Simulation summary

Formula & Space group & System & Theory & Remark & Result & experiment \\
\hline
3R-silver ferrite & - & - & r2SCANh & - & magnetic moment per atom 0.00 μ_B/atom & - \\
monoclinic Pb2SiSe4 & P21/c, #14 & - & r2SCAN+rVV10 & - & modulus of rigidity 12 GPa; Young's modulus (Y) 29 GPa & - \\
tetragonal Hf3Sb & I-4, #82 & - & PBEsol & - & E_form -0.42 eV/atom & - \\
monoclinic MgAlO(PO4) & P21/c, #14 & - & r2SCAN & - & bulk modulus B 90 GPa & - \\
monoclinic Lu12NbSb3O28(30-1) slab & C2/m, #12 & - & r2SCAN & - & valence band maximum below the vacuum level 6.23 eV & - \\
InHf3N2 & P63/mmc & - & PBEsol & - & average volume per atom 14.7 Å^3/atom & - \\
orthorhombic Cd2ZnTe2Se & Imm2, #44 & - & r2SCAN+rVV10 & - & magnetic moment per atom 0.00 μ_B/atom & - \\
triclinic CuHg8Cd3Te12(110) slab & P1, #1 & - & r2SCAN+rVV10 & - & surface energy σ 0.34 J/m^2 & - \\
Zn2GaPN4 & Pmn21 & - & HSE06 & - & calculated E_gap 3.69 eV & - \\
KAg2PS4 & I-42m & permittivity: HSE06 & an optimally tuned hybrid with spin-orbit coupling and HSE06's permittivity & - & calculated E_gap 2.91 eV & optical gap 2.92 eV (at an unstated temperature, from a Tauc plot) \\
wurtz-stannite Li2CdSnS4 & - & start: r²SCAN & GW (G0W0@r2SCAN) & - & calculated E_gap 3.76 eV & band gap 3.26 eV (powder, diffuse reflectance) \\
CaMgS2 & R-3m & - & G0W0 with the Bethe-Salpeter equation (from r2SCAN) & estimated for the indirect exciton, with the direct one at 5.27 eV & calculated optical band gap (G0W0-BSE) 4.53 eV & - \\
La3MgO & Pm-3m & (111) surface & r2SCAN & - & surface energy σ 0.94 J/m^2 & - \\
monoclinic BiV3O9 & C2, #5 & spin polarisation off & r2SCAN & - & calculated minimum direct energy gap 2.72 eV & - \\
CrB-type YCo(010) slab & - & - & the study of a molecule's splitting in DFT (r2SCAN, on a path from the gas that only a learned potential relaxed) & on (010) & H2O dissociation barrier starting from the gas-phase molecule at the r2SCAN level 0.00 eV & - \\
trigonal WRu3Si2 & P-3m1, #164 & - & r2SCAN & - & volumetric mass density 11.26 g/cm³; energy above the convex hull of competing phases 231 meV per atom; E_coh per atom 6.27 eV/atom; Fermi-level density of states 0.80 per eV per atom & - \\